Crystal, Space group, Case, lab value, Functional, Remark, Result
MnFe2, C2/m, -, -, PET-OMat-S (machine-learned potential), -, atomic volume 11.2 Å3/atom
ordered W0.75Mo0.25Se2, "Imm2, No. 44", under biaxial strain of -1.5% in the (010) plane, -, GFN1-xTB (tight binding), -, atomic volume 18.5 Å3/atom
GaTlTe2, "R-3m, No. 166", -, -, DFT-LDA, doubtful, mean Fermi velocity ⟨v_F⟩ 6.877 10⁵ m/s
ordered Mg0.8Hg0.2O, "Immm, No. 71", -, -, DFT-LDA, -, formation energy from the elements -2.44 eV/atom
ZnMg2O3, "I4/mmm, No. 139", under biaxial strain of +0.8% in the (001) plane, -, optB88-vdW, -, computed band gap 2.47 eV
ordered ZnSe0.25S0.75, "P-43m, No. 215", -, -, HSEsol, -, "computed direct gap E_g,dir 2.976 eV"
B5P3N2, "R3m, No. 160", -, -, r2SCAN meta-GGA, -, volumetric mass density 3.092 g cm⁻³; average nearest-neighbor distance 1.740 Å; lattice parameter along the a axis 2.981 Å; c 36.63 Å; ⟨d⟩ from the N site to its 4 NNs 1.740 Å
Sc6Se2Te7, "C2/m, No. 12", -, -, r2SCAN+rVV10, -, computed band gap 0.95 eV
NbScGe2F6, "Amm2, No. 38", -, -, rVV10, -, formation energy from the elements -2.30 eV/atom
Al5Ag2Co, "P-3m1, No. 164", "ε_[0001] = -0.8%, uniaxial", -, MS2, -, DOS within ~0.2 eV of E_F 0.397 states/eV per atom; near-E_F spin polarization -16.11 %; highest spin magnetic moment among all atomic sites 1.109 Bohr magnetons
TiPbBa2O6, "Fm-3m, No. 225", -, -, DFT-LDA, -, atomic volume 13.6 Å3/atom
Al2GaScN4, "Cm, No. 8", "ε_[010] = -4.5%, uniaxial", -, DFT (PBEsol), -, computed band gap 2.81 eV
Ti2Pt2GeSi, Pmn21, "+1% uniaxial strain along [010], other dimensions held", -, r2SCAN meta-GGA, -, average nearest-neighbor distance 2.500 Å; shortest Ti–X distance (X in the first shell) 2.653 Å; distance from titanium to the furthest atom in its first coordination sphere 3.448 Å
ordered SnS0.5Se0.5, "Pmn21, No. 31", -, -, PET-MAD-S 1.6 (machine-learned potential), doubtful: it relaxed to a cell whose proportions differ from the given one's by over 8%, atomic volume 26.8 Å3/atom
Al2GaScO6, "R3, No. 146", -, -, DFT (PBEsol), -, formation energy from the elements -2.94 eV/atom
FeSbS4, "Cmmm, No. 65", -, -, DFT (PBEsol), -, net magnetization 0.00 μB/atom
AlIn2Sc2N5, "C2/m, No. 12", -, -, DFT (PBE), -, computed band gap 1.56 eV
CdF2, "P42/mnm, No. 136", lattice fixed to that of HgF2, unstrained CdF2 (Fm-3m): smallest direct gap 8.4 eV, DFT-LDA, doubtful: it relaxed to a cell whose proportions differ from the given one's by over 8%, "computed direct gap E_g,dir 2.484 eV"
ordered W0.5Mo0.5Te2, -, "nanosheet, +1.6% in-plane biaxial strain", -, r2SCAN meta-GGA, -, IP 5.03 eV
In6O, R-3m, -, -, r2SCAN+rVV10, -, DOS within ~0.4 eV of E_F 0.296 states/eV per atom
AgPt2IrMo4, "Pmm2, No. 25", under biaxial strain of +1.5% in the (001) plane, -, MACE-MPA-0 (machine-learned potential), -, atomic volume 15.7 Å3/atom
2H-LiNbS2, P63/mmc, at 2 GPa, -, DFT (PBE), -, static dielectric constant 15.0
RhTi, "Pm-3m, No. 221", lattice fixed to that of TiCo, -, PET-OMat-S (machine-learned potential), -, single-crystal elastic constant C11 243.4 GPa; single-crystal elastic constant C12 335.6 GPa; single-crystal elastic constant C44 87.19 GPa
Mn2SmSi2, "I4/mmm, No. 139", -, -, DFT (PBEsol), without LO-TO splitting, maximum zone-center phonon frequency (no LO-TO splitting) 390 1/cm